First-principles data

| crystal | space group | case | functional | result | experiment |
|---|---|---|---|---|---|
| TiIrGe | Ima2, orthorhombic | - | PBEsol | theoretical band gap 0.00 eV | TiIrGe (Pnma): band gap 0 eV (a metal, no gap) |
| AgZn3InS5 | P1 | - | HSE06 | theoretical band gap 2.44 eV | - |
| RbClF | I4/mmm, tetragonal | - | PBE0 | theoretical band gap 5.54 eV | - |
| Pt$_{5}$Au$_{4}$ | P$\bar{3}$m1, trigonal | - | r²SCAN+rVV10 | mass density 20.26 g/cm3; decomposition energy (negative if stable) 20 meV per atom; cohesive energy 5.01 eV per atom; DOS at the Fermi level 0.93 per eV per atom | - |
| HfTi2Sn | Cmcm | - | r²SCAN | formation energy per atom -0.35 eV per atom | - |
| LaSb3O9 | Cmcm | - | r²SCAN+rVV10 | theoretical lowest direct bandgap 2.51 eV | - |
| Pd$_{3}$B | Pnma, orthorhombic | - | r²SCAN | magnetization M 0.00 μB/atom | - |
| cation-ordered orthorhombic ZnTiN$_{2}$ | - | (100)-oriented surface | r²SCAN | γ$_{surf}$ 1.73 J/m2 | - |